tetragonal CsO4Re in I41/amd, (001) face, d_slab = 11.0 Å | PBEsol | VBM depth below vacuum: 7.45 eV
trigonal SSeW in P3m1, two-dimensional (2D) nanosheet, layer count 3 | MS2 (remark: doubtful) | VBM depth below vacuum: 4.61 eV
triclinic ordered Cs0.75K0.25TlO in P1 | PBEsol (remark: doubtful) | m_h* (harmonic average over directions): 1.207 m_0
trigonal ordered Si0.5Ge0.25Sn0.25 in P3m1 | r2SCAN | electronic density of states near the Fermi level (within about 0.4 eV): 0.077 states/eV per atom
face-centered cubic Al, (110) face, d_slab = 8.5 Å | WC | electronic density of states near the Fermi level (within about 0.2 eV): 0.531 states/eV per atom
hexagonal NTa in P63/mmc | PET-OMat-S (machine-learned potential) | V/N: 10.9 Å^3/atom [measured: volume = 9.89 Å³/atom (diffraction)]
SnSi4C2Ge3 in Cm, neutral Si vacancy (site 3 of 4), 30-atom cell | PBEsol | electronic density of states near the Fermi level (within about 0.4 eV): 0.208 states/eV per atom
cubic Cu2O in Pn-3m, neutral interstitial F (F_i), 24-atom simulation cell | PBEsol (remark: doubtful: the moment doesn't fit the electron count, so bands are partly filled on this k-mesh) | total magnetization of the cell: 0.687 μ_B | maximum atom-resolved spin moment: 0.074 μ_B
trigonal Al2Ga3InN6 in P31m | PBEsol | Vickers hardness H_V from an empirical formula: 15.05 GPa | longitudinal sound velocity v_l (polycrystalline): 7.580 km/s | aggregate shear-wave velocity V_S: 4.259 km/s | θ_D^el: 622.7 K
WSiC2 in P3m1, under -0.5% of biaxial strain in the (0001) plane (on the ordered crystal's own axes) | PBEsol | electronic density of states near the Fermi level (within about 0.4 eV): 0.336 states/eV per atom
MgZnF4 in Cmmm, In substituting for Zn, 1 in 4 | HSE06 (remark: doubtful) | total magnetization of the cell: 0.997 μ_B
MnFeTe2 in P-3m1 | PBE | formation energy: 0.00 eV per atom
rhombohedral Ge2N4Sn in R3m | PBE | arithmetic mean of the Voigt and Reuss shear moduli: 117.5 GPa | modulus of elasticity (Hill average): 291.1 GPa | elastic constant C11: 370.3 GPa | elastic constant C12: 111.5 GPa | elastic constant C13: 78.33 GPa | elastic constant C33: 393.9 GPa
trigonal AgAlCo in P3m1, (11-20) face, d_slab = 5.6 Å | PBE | net magnetization: 0.46 μB/atom
rhombohedral BiSbSeTe2 in R3m, two-dimensional (2D) nanosheet, 1-layer-thick film | PBE+D3 | cleavage energy: 0.47 J m-2
SnGe6Si in P3m1, neutral Sn vacancy, 32-atom cell | PBEsol | average nearest-neighbor outward relaxation at the defect site: -0.537 angstrom | largest displacement magnitude among host-lattice atoms: 0.651 angstrom
tetragonal FeZr2 in I4/mcm, neutral Fe self-interstitial (Fe_i), 24-atom simulation cell | LAK | electronic density of states near the Fermi level (within about 0.4 eV): 0.817 states/eV per atom
trigonal B2NP in P3m1, (11-20) face, d_slab = 4.3 Å | PET-MAD-S 1.6 (machine-learned potential) | surface energy per unit area: 0.57 J m-2
SSeZr, two-dimensional (2D) nanosheet | LDA (remark: doubtful) | VBM depth below vacuum: 6.08 eV
monoclinic ordered SnS0.4Se0.6 in C2/m, As-for-S substitution (As_S), 1 of 6 replaced | r2SCAN+rVV10 (remark: doubtful: it includes the strain energy of another functional's geometry) | substitutional energy: 1.03 eV
cubic AgBiBr6Cs2 in Fm-3m, Na-for-Ag substitution (Na_Ag), 1 of 4 replaced | LDA (remark: doubtful) | theoretical maximum gap around the Fermi energy: 1.085 eV [measured: undoped AgBiBr6Cs2 (double perovskite, Fm-3m): band gap = 2.19 eV]
hexagonal As3GaTi2 in P-6m2, neutral Ti-site vacancy (V_Ti), 24-atom simulation cell | PBEsol | electronic density of states near the Fermi level (within about 0.4 eV): 0.517 states/eV per atom
tetragonal CeO2 in I41/amd, (100) face, d_slab = 8.5 Å | r2SCAN | VBM depth below vacuum: 5.59 eV [measured: CeO2 (Fm-3m): ionisation energy = 8.1 eV (film, (100) face, photoelectron spectroscopy)]
monoclinic AlAs4Ga2P2Sb3 in Cm | PBE | formation energy: -0.11 eV per atom